First-principles data

Q: What does optB88-vdW give for SiGe in P63/mmc?
A: The formation energy is 0.5 eV per atom.

Q: What does MACE-MPA-0 (machine-learned potential) give for Cd2SnSiO6 in Fm-3m?
A: The shear modulus (Hill average) is 26.71 GPa, the Young's modulus (Hill average) is 76.50 GPa, the elastic constant C11 is 285.2 GPa, the elastic constant C12 is 139.3 GPa, the elastic constant C44 is 11.49 GPa and the Poisson's ratio (Hill average) is 0.432.

Task: estimate the PBEsol result for Au3Cd2 in C2/m (+1% uniaxial strain along [010]).
Answer: volume 18 Å³ per atom

Task: estimate the PET-OMAD-S+D3(BJ) (machine-learned potential) result for ordered AlP0.5As0.5 in P3m1, no. 156 (remark: without LO-TO splitting).
Answer: highest zone-center phonon frequency 425 cm⁻¹

Q: What does PBEsol give for C15 ZrW2?
A: The density of states within about 0.2 eV of the Fermi level is 0.464 states/eV per atom.

Task: estimate the r2SCAN+rVV10 result for AuAgBrI in P3m1.
Answer: computed smallest direct gap 0.505 eV

Q: What does WC give for Li2PbNSb in P4/mmm, no. 123?
A: The density of states within about 0.2 eV of the Fermi level is 0.654 states/eV per atom.

Task: estimate the PBE result for TiGeO4 in Cmmm, no. 65 (biaxially strained by -1.6% in the (001) plane) (remark: doubtful).
Answer: mean electronic relative permittivity 6.009 and long-wavelength refractive index (mean over directions) 2.451

Q: What does PBE give for Mn5Ir7B3 in P2/m?
A: The net magnetic moment is 0.0 μB per atom.

Q: What does PBEsol give for Nb3WO8 in C2/m (-1.5% uniaxial strain along [010])?
A: The longest distance from O to its first shell of neighbours is 2.075 Å and the mean transverse strain is 0.408 %.

Q: What does PBE give for Ti2CN in R-3m (-2.4% uniaxial strain along [1-100])?
A: The density of states within about 0.2 eV of the Fermi level is 0.329 states/eV per atom, the mean Fermi velocity is 5.961 10⁵ m/s, the energy relative to the unstrained cell is 8.514 meV/atom and the uniaxial stress, positive in tension is -11.48 GPa.

Task: estimate the PBE result for TaAs2 in I4/mmm, no. 139 (remark: without LO-TO splitting).
Answer: highest zone-center phonon frequency 208 cm⁻¹
In experiments on TaAs2 (monoclinic, C2/m), the highest zone-centre phonon is 286.3 cm⁻¹ (single crystal, 10 K, polarized Raman scattering).

Task: estimate the vdW-DF result for SiO2 in I41/amd.
Answer: computed band gap 5.5 eV
Measurements on SiO2 (amorphous, fused silica) find a band gap of 9.0 eV (298 K).

Task: estimate the r2SCAN result for Cu2InAlO4 in Imm2 (+1% biaxial strain in the (100) plane).
Answer: computed band gap 1.1 eV

Task: estimate the WC result for InAlN2 in R-3m (-0.5% biaxial strain in the (0001) plane).
Answer: energy relative to the unstrained cell 0.934 meV/atom and mean in-plane stress, positive in tension -2.566 GPa

Task: estimate the PET-OMAD-S (machine-learned potential) result for V3Hf2Ta3C8 in Pm, no. 6.
Answer: volume 11 Å³ per atom

Task: estimate the LDA result for MnCrGe2 in Fm-3m, no. 225.
Answer: density of states within about 0.2 eV of the Fermi level 0.842 states/eV per atom, mean Fermi velocity 3.013 10⁵ m/s, spin polarisation near the Fermi level -22.42 %, elastic constant C11 260.5 GPa, elastic constant C12 155.8 GPa and elastic constant C44 23.39 GPa

Q: What does PBE give for BaTiO3 in Amm2 (-1.6% uniaxial strain along [100])?
A: The volume is 14 Å³ per atom.
As measured, unstrained BaTiO3 (Amm2) has a volume of 12.85 Å³/atom (diffraction).

Q: What does r2SCAN give for YSn2 in Fd-3m, no. 227?
A: The lowest optical phonon at the zone centre (negative if imaginary) is -52.00 cm⁻¹.

Task: estimate the LDA result for a nanosheet of ordered ZrSe1.5S0.5.
Answer: hole mass (harmonic mean over directions) 0.164 m_e

Q: What does PET-MAD-S 1.6 (machine-learned potential) give for GaP?
A: The shear modulus (Hill average) is 49.11 GPa, the Young's modulus (Hill average) is 121.8 GPa, the elastic constant C11 is 122.4 GPa, the elastic constant C12 is 55.64 GPa, the elastic constant C44 is 63.59 GPa and the Poisson's ratio (Hill average) is 0.240.
As measured, it has a shear modulus of 56.5 GPa, a Young's modulus of 140 GPa, a C11 of 140.5 GPa (cubic), a C12 of 63 GPa (cubic, single crystal, 298 K), a C44 of 70.47 GPa (zincblende, single crystal, 300 K, n-type, 1-8e16 cm-3) and a Poisson's ratio of 0.244 (isotropic average of measured elastic constants).

Task: estimate the HSE06 result for CsRbZrF6 in P-3m1 (P-3m1 order with 0% unlike pairs).
Answer: computed band gap 9.2 eV

Q: What does PBEsol give for ordered Co2Hf0.5Zr0.5Si2 in Cmmm, no. 65?
A: The longest distance from Co to its first shell of neighbours is 2.218 Å.

Q: What does PET-OMat-S (machine-learned potential) give for CoCu2Au3In6 in P2/m, no. 10?
A: The formation energy is -0.1 eV per atom.

Task: estimate the PET-OMat-S+D3(BJ) (machine-learned potential) result for beta-Ge3N4 in P6_3/m, no. 176 (under uniaxial strain of +1.6% in the [0001] direction).
Answer: energy relative to the unstrained cell 3.586 meV/atom and uniaxial stress, positive in tension 5.669 GPa

Q: What does PBEsol give for SiMo4Ge7 in Pm?
A: The volume is 15 Å³ per atom.

Task: estimate the PET-MAD-S 1.6 (machine-learned potential) result for rutile TiO2.
Answer: lowest optical phonon at the zone centre (negative if imaginary) -113.2 cm⁻¹

Task: estimate the SevenNet-l3i5 (machine-learned potential) result for Cs2TiBr3I3 in R3m, no. 160.
Answer: bulk modulus 7 GPa

Task: estimate the r2SCAN+SOC result for a nanosheet of NbWS2Se2 (both in-plane lattice constants changed by -0.75%).
Answer: density of states within about 0.2 eV of the Fermi level 0.528 states/eV per atom

Task: estimate the r2SCAN result for 1T'-TaTe2 in C2/m, no. 12.
Answer: density of states within about 0.2 eV of the Fermi level 0.364 states/eV per atom

Q: What does MACE-MPA-0 (machine-learned potential) give for WRuIrCo in Pmmm, no. 47 (under uniaxial strain of -1.5% in the [100] direction)?
A: The volume is 14 Å³ per atom.

Q: What does PBE give for ZrPdSn in F-43m (remark: doubtful: the cell isn't fully relaxed)?
A: The longitudinal speed of sound in a polycrystal is 4.910 km/s, the transverse speed of sound in a polycrystal is 2.641 km/s and the elastic Debye temperature is 314.9 K.